With LDA, we obtain for a ZrSi2-type HfGe2(001) slab (film 7.4 angstroms in thickness) a surface energy σ of 1.5 J/m².

Calculations on rhombohedral Sn2KRbO3 in R-3m with HSE06 yield a calculated band gap of 1.9 eV.

With PBEsol, we obtain for CdZnTe2 in I-42d a calculated lowest direct bandgap of 0.884 eV.

As measured, bulk CdTe (F-43m) has a band gap of 1.5 eV (bulk). Calculations on a cubic CdTe(110) slab in F-43m (film 9.2 angstroms in thickness) with PBE yield a calculated lowest direct bandgap of 1.501 eV.

Calculations on a neutral N monovacancy (V_N) (next to 3 In, 1 Sc and 2 Y) in monoclinic In2Sc2YN5 in C2/m (30 atoms per supercell) with r²SCAN (remark: doubtful) yield a net μ_spin per cell of 0.997 μ_B.

Calculations on a monoclinic GeSiN2O(001) slab in P21 (film 19.3 angstroms in thickness) with PBEsol yield a mean nearest-neighbor separation of 1.700 Å, a distance between the top and bottom atomic planes of the slab of 17.57 Å and a smallest interatomic separation of 1.634 Å.

Calculations on hexagonal AlNb3C2 in P63/mmc with PBEsol yield a near-Fermi-level density of states (DOS, window half-width ≈ 0.4 eV) of 0.303 states/eV per atom.

Calculations on a freestanding sheet of monoclinic Bi2Sb2SeSTe4 in Cm (2-layer slab) with LDA (remark: doubtful) yield an EA of 5.5 eV.

Calculations on hexagonal Co3Ti3GeSi2 in P-62m with r²SCAN yield a lattice parameter a of 5.999 Å and a length of lattice vector c of 3.757 Å.

Calculations on Zn substituting for Si (Zn_Si) in orthorhombic TiGeSi in F222 (substitution level 1/12) with PBEsol yield a near-Fermi-level density of states (DOS, window half-width ≈ 0.4 eV) of 0.422 states/eV per atom.

Calculations on monoclinic CaAsP2 in C2/m with LDA yield a near-Fermi-level density of states (DOS, window half-width ≈ 0.4 eV) of 0.093 states/eV per atom.

With PBE, we obtain for orthorhombic AlSc3N4 in Pmmm an atomic volume of 11 Å³/atom.

With SevenNet-0+D3(BJ) (machine-learned potential), we obtain for As substituting for Ge (As_Ge) (site 7 of 8) in trigonal SnGe4Si in P3m1 (substitution level 1/24) a substitutional energy of 0.3 eV.

With PBEsol, we obtain for a freestanding sheet of SrFI an EA of 2.2 eV.

Calculations on rhombohedral SnSiGe2 in R3m with PBE+D3(BJ) (remark: doubtful: it includes the strain energy of another functional's geometry) yield an enthalpy of formation of 0.1 eV/atom.

As measured, bulk In (I4/mmm) has a band gap of 0 eV (a metal, no gap). Calculations on the (110) surface of In in Im-3m (8.1 Å film) with PBE+D3 yield a calculated band gap of 0.0 eV.